First-principles data

With r2SCAN+rVV10, we obtain for MoGe3P5 (P-3) a formation energy from the elements of -0.14 eV per atom.
Calculations on the (001) surface of scheelite-type lutetium orthovanadate with r²SCAN yield an ionization potential of 7.74 eV.
With PBEsol, we obtain for triclinic CaCeEuYBi2Au2O12 (P1, no. 1) a mean atomic volume of 14.2 Å^3/atom.
With r²SCAN, we obtain for monoclinic yttrium tungsten nitride (Y2WN4) (Pc, no. 7) a formation energy from the elements of -1.37 eV per atom.
Calculations on PbPd2TiO5 (Pmma) with r²SCAN yield a mass per unit volume of 7.87 g/cm³ and an E_coh of 4.94 eV per atom.
With r²SCAN, we obtain for triclinic RbCd2MnO4(OH)4 (P-1, no. 2) a mass per unit volume of 3.97 g/cm³, an E_compound − E_competing phases of 47 meV atom⁻¹ and an E_coh of 3.66 eV per atom.
Calculations on the (111) surface of cubic MgHfIrAl intermetallic (F-43m, no. 216) with r²SCAN (remark: may be polar) yield a surface formation energy of 1.92 J/m^2.
With r2SCAN+rVV10, we obtain for Tl2SnS2 (P-3m1) a magnetization M of 0.00 Bohr magnetons per atom.
With r²SCAN, we obtain for tetragonal lanthanum hafnium niobium oxide (LaHfNbO5) (P42/m, no. 84) a calculated electronic band gap of 0.35 eV.
Calculations on Ta30Ir7Cu3 (Pmmm) with r²SCAN yield a mass per unit volume of 17.15 g/cm³, an E_coh of 7.85 eV per atom and a density of states at the Fermi energy of 0.72 per eV per atom.
Calculations on cubic hafnium oxide (Pa-3, no. 205) with HSE06 yield a calculated minimum direct band gap of 6.13 eV. Experiment gives HfO2 (monoclinic, P21/c) a smallest direct gap of 5.61 eV (powder, 300 K, diffuse reflectance).
With r2SCAN+rVV10, we obtain for triclinic bismuth copper vanadium oxide (BiCuVO6) (P-1, no. 2) a mass per unit volume of 5.77 g/cm³ and an E_coh of 4.63 eV per atom.